{"formula": "SnZrSr₂O₆", "sg": "P4/mmm, tetragonal", "case": "at 2.5 GPa", "xc": "rigid-ion Morse (force field)", "volume per atom [A^3/atom]": 13.7}
{"formula": "InAlO3", "sg": "P63/mmc", "case": "+2% biaxial strain in the (0001) plane", "xc": "MACE-MPA-0 (machine-learned potential)", "volume per atom [A^3/atom]": 11.5}
{"formula": "polydymite (trinickel tetrasulfide)", "expt.": "volume 16.05 Å³/atom (diffraction)", "xc": "r²SCAN", "volume per atom [A^3/atom]": 14.8}
{"formula": "TlGaPAs", "sg": "R3m", "xc": "LDA", "volume per atom [A^3/atom]": 24.7}